MgSnZn2O4 (P-42m), at 4 GPa; GGA-PBE; lowest optical phonon at the zone centre (negative if imaginary): 97.38 cm⁻¹
In2AlP2As (P3m1); BLYP; volume: 27.0 Å³ per atom
InGaO2 (Pna21); rev-vdW-DF2; energy relative to the R3m structure: -44.07 meV/atom
Ga4N3P (Imm2); PBE+D3(BJ); density: 5.365 g/cm³; mean distance to the nearest neighbour: 1.969 Å; lattice constant a: 3.482 Å; lattice constant b: 10.23 Å; lattice constant c: 6.117 Å; mean distance from the Ga site to its first shell of neighbours: 1.988 Å
rock-salt ZrN (Fm-3m), +1.5% biaxial strain in the (001) plane; vdW-DF2; density of states within about 0.2 eV of the Fermi level: 0.382 states/eV per atom; mean Fermi velocity: 9.081 10⁵ m/s; energy relative to the unstrained cell: 8.046 meV/atom; mean in-plane stress, positive in tension: 6.731 GPa
Sn9Si3O16 (C222), +1.5% biaxial strain in the (001) plane; r2SCAN meta-GGA; lattice constant a: 11.93 Å; lattice constant b: 12.16 Å; lattice constant c: 5.696 Å; density: 5.663 g/cm³; mean distance to the nearest neighbour: 1.917 Å; shortest distance from Si to its first shell of neighbours: 1.778 Å
LiSc2Ga2 (P4/mbm), -2.4% biaxial strain in the (100) plane; r2SCAN meta-GGA; volume: 18.7 Å³ per atom
BiVTe3, two-dimensional structure, on the lattice of BiSbTe3; r2SCAN+D3(BJ) (remark: doubtful); ionization potential: 4.93 eV
cubic TaN; LAK (remark: doubtful); density of states within about 0.2 eV of the Fermi level: 0.373 states/eV per atom
WVP2I2 (P-6m2); DFT-LDA; density of states within about 0.2 eV of the Fermi level: 1.025 states/eV per atom
Ge2Ga2Te5 (P-3m1); optB88-vdW; density of states within about 0.2 eV of the Fermi level: 0.408 states/eV per atom
high quartz (SiO2), +2% biaxial strain in the (10-10) plane; non-SCC DFTB (tight binding); volume: 13.2 Å³ per atom [expt.: unstrained SiO2 (P6222): volume 13.23 Å³/atom (diffraction)]